Simulation summary

Rb3ReN3 (P21/c) | r²SCAN | theoretical density: 5.24 g/cm³ | decomposition energy ΔE_d (compound minus competing phases): -21 meV per atom | cohesive energy per atom: 3.88 eV atom⁻¹
In₅Sn₆ (C2/m, monoclinic), face: (1 0 -1) | RPBE (remark: on (10−1)) | potential of zero charge (RPBE): -0.89 V | C_dl (RPBE): 17.6 μF/cm²
Y2Zn5Al3 (Ibam) | r²SCAN | magnetic moment per atom: 0.00 Bohr magnetons per atom
(100) ZrCoGa₂ surface (I4mm, tetragonal) | r²SCAN | surface formation energy: 1.76 J m⁻²
lutetium chromite (LuCrO₃) (Pnma, orthorhombic) | HSE | computed band gap: 4.47 eV
beta-aluminum titanate | HSE | min[E_CB2(k) − E_CB1(k)] for k near the CBM (HSE06, up to 5 eV): 0.07 eV
scheelite-type erbium orthovanadate, Cl interstitial (Clᵢ) | r2SCAN, against HSE06's band edges (remark: 4f levels left out) | donor depth below E_c: 1.79 eV | acceptor ionization energy ΔE_A from the valence band edge: 2.48 eV | trap depth of the deepest defect level, relative to the nearest band edge: 1.79 eV
γ-iron oxyhydroxide (Cmc2₁, orthorhombic) | r2SCAN+U+rVV10 | heat of formation: -1.46 eV atom⁻¹ [measured: formation enthalpy -549.6 kJ/mol, or -1.424 eV per atom (at 298 K, by acid-solution calorimetry)]
Y₄TiN₄ (R3̄m, rhombohedral), neutral missing N atom (V_N) | r²SCAN | total magnetic moment difference (cell with one vacancy minus perfect cell): 0.00 μ_B
MgGa₂SiN₄ (I4̄2m, tetragonal), neutral missing N atom (V_N) | r²SCAN | total magnetic moment difference (cell with one vacancy minus perfect cell): 1 μ_B
CeTiGe (P4/nmm, tetragonal) | r²SCAN | theoretical density: 6.35 g/cm³ | decomposition energy ΔE_d (compound minus competing phases): 20 meV per atom | cohesive energy per atom: 4.88 eV atom⁻¹ | total density of states (TDOS) at E_F: 1.13 per eV per atom
Hf4CO (P21/c), interstitial H | r²SCAN | H binding energy (one added atom): 0.61 eV | change in cell volume induced by one extra hydrogen atom: 1.4 Å3 | ΔM_tot of the cell on adding one H atom: 0.00 μ_B
(110) L12 TiIr₃ surface (Pm3̄m, cubic) | r²SCAN | surface formation energy: 3.01 J m⁻²
(001) IrGa₃ surface (P4₂/n, tetragonal) | r²SCAN (remark: perhaps lowered by a distortion) | surface formation energy: 1.13 J m⁻²
CuAsTe (C2/m) | r2SCAN+rVV10 | heat of formation: 0.05 eV atom⁻¹
LiSnSe₂ (R3̄m, rhombohedral) | HSE | volume per atom: 21.9 Å³ per atom
(101̄0) Y₃Zr₂Sb₃ surface (P6₃/mcm, hexagonal) | r²SCAN | E_ads(O) from r2SCAN: -3.017 eV
HgSn₄S₈ (R3̄m, rhombohedral) | r2SCANh | volume per atom: 24.7 Å³ per atom
Sn3GeO8 (Immm), Sb on Sn's site | a hydrogen-like model (on r2SCAN's band mass) (remark: a hydrogen-like estimate) | depth of the defect donor level from the conduction band edge (HSE06 hybrid functional): 0.02 eV | min(E_T − E_V, E_C − E_T) for the deepest defect level in HSE06: 0.02 eV
CsHgTl₃ (I4mm, tetragonal) | r²SCAN | K_0: 19 GPa
AgMg₂InS₄ (Cm, monoclinic) | r2SCAN+rVV10 | magnetic moment per atom: 0.00 Bohr magnetons per atom
Ti4CN3 (I4/mmm) | r²SCAN | K_0: 287 GPa
Ag₂ZrTeO₆ (R3, rhombohedral) | HSE | heat of formation: -1.45 eV atom⁻¹
BaSi2B2O8 (Pnma) | HSE | computed min. direct gap: 7.55 eV
Sc3Zn (Pm-3m) | r²SCAN | volume per atom: 21.2 Å³ per atom
La₂Cu₂In (P4/mbm, tetragonal), pair: Cu In | a learned potential | minimum ΔE_swap for one atom pair (MLIP energies and geometries, no DFT relaxation): 1.35 eV | lowest alternative site-ordering energy with the crystal as zero, by MLIP on cells optimised with the MLIP and not DFT (smallest cells, or any cell when clearly below zero): 122 meV per atom
La₂InH₂ (I4/mmm, tetragonal) | r²SCAN | magnetic moment per atom: 0.00 Bohr magnetons per atom
ScZr₄N₅ (C2/m, monoclinic) | r²SCAN | volume per atom: 11.9 Å³ per atom
LaRh6Sb4 (P-6m2), (30-31) surface | r²SCAN | surface formation energy: 1.19 J m⁻²
VMoSe₂S₂ (P6̄m2, hexagonal) | r2SCAN+rVV10 | minimum anti-site pair energy: 0.60 eV
Ca2Hf7O16 (R-3) | an optimally tuned hybrid (PBE-based, with a spin-orbit correction) | computed smallest vertical gap minus fundamental gap at the optimally tuned hybrid level: 0.03 eV
Y₄In₂O (P2₁/m, monoclinic) | HSE | computed band gap: 0.00 eV